Calculated properties

Calculations on hexagonal KO (P6$_3$/mmc) with DFT-PBE (remark: doubtful) yield a m$_h$* (harmonic average over directions) of 2.695 mₑ.
With DFT-r2SCAN, we obtain for trigonal AlB$_2$N$_2$P (P3m1) (+1.5% biaxial strain in the (0001) plane) a strain perpendicular to the (0001) plane of -0.390 %.
With revTPSS, we obtain for antifluorite Rb2Se (Fm-3m) (-0.75% biaxial strain in the (001) plane) a volume of 44 Å³/atom. In experiments on unstrained Rb2Se (Fm-3m), the volume is 42.97 Å³/atom (diffraction).
With vdW-DF-C09, we obtain for hexagonal LaAuGa (P6$_3$/mmc) a ΔE$_f$ of -0.8 eV atom⁻¹.
Calculations on hexagonal BN (P$\bar{6}$m2) with rev-vdW-DF2 yield a G$_H$ of 95.14 GPa, an aggregate Young's modulus Y (VRH) of 232.2 GPa, a C11 of 882.2 GPa, a C12 of 199.7 GPa and a C13 of -0.51 GPa. Experiment gives BN (cubic, F-43m) a shear modulus of 405 GPa (polycrystal, 298 K). Experiment gives BN (α, P63/mmc) a Young's modulus of 33.73 GPa (ceramic, 298 K, hot-pressed, perpendicular to pressing direction).
Calculations on orthorhombic Ta$_2$CSi (Pmm2) with DFT-PBE yield a ΔE$_f$ of -0.2 eV atom⁻¹.
With HSE06@PBE, we obtain for zinc-blende CdS (F-43m) (+2.25% biaxial strain in the (110) plane) a theoretical bandgap energy of 1.9 eV. Experiment gives unstrained CdS (sphalerite, F-43m) a band gap of 2.4 eV.
With PBE+D3, we obtain for wurtzite BP (P63mc) a m$_h$* (harmonic average over directions) of 0.369 mₑ.
With DFT-PBEsol, we obtain for tetragonal AlBP$_2$ (P$\bar{4}$m2) a volume of 16 Å³/atom.
Calculations on AlB2-type TiB$_2$ with DFT-PBEsol yield an electronic DOS in a window of about ±0.2 eV centered on the Fermi energy of 0.126 states/eV per atom, a G$_H$ of 271.2 GPa, an aggregate Young's modulus Y (VRH) of 607.1 GPa, a C11 of 678.4 GPa, a C12 of 69.95 GPa and a C13 of 109.9 GPa. Experimentally, it has a shear modulus of 238 GPa (typical polycrystalline ceramic, density 4.48 g/cm3), a Young's modulus of 510 GPa (fiber), a C11 of 671 GPa (hexagonal), a C12 of 48.98 GPa (single crystal, 300 K) and a C13 of 99 GPa (hexagonal).
Calculations on InGa2P3 (I-4m2) with DFT-r2SCAN yield a m$_e$* of 0.15 mₑ.
Calculations on trigonal AuCuIn$_2$ (P$\bar{3}$m1) with DFT-PBEsol yield a volume of 20 Å³/atom.
With PET-OMat-S (machine-learned potential), we obtain for TiCuAl (I4mm) a C44 of 99.92 GPa, a Poisson's ratio ν$_H$ in the Hill approximation of 0.289, a polycrystalline P-wave velocity of 6.212 km/s, a transverse sound velocity v$_t$ of the polycrystalline aggregate of 3.386 km/s and a Θ$_D$ (elastic) of 460.5 K.
Calculations on tetragonal Mg$_3$ZnO$_4$ (P4/mmm) (-0.8% biaxial strain in the (001) plane) with DFT-PBEsol yield an a of 2.968 Å, a unit-cell parameter c of 8.503 Å, a density of 4.484 g/cm^3, an average distance from each atom to its closest neighbor of 2.099 Å, a shortest O–neighbor distance in the first coordination shell of 2.099 Å and a longest center-to-vertex distance in the O coordination polyhedron of 2.147 Å.
Calculations on wurtzite MgO (P6$_3$mc) with DFT-HSE06 yield a theoretical bandgap energy of 5.1 eV. In experiments on MgO (Fm-3m), the band gap is 7.8 eV (direct).
With DFT (LDA), we obtain for L12 ScPt3 (Pm-3m) a ΔE$_f$ of -1.1 eV atom⁻¹. In experiments on it, the formation enthalpy is -380 kJ/mol.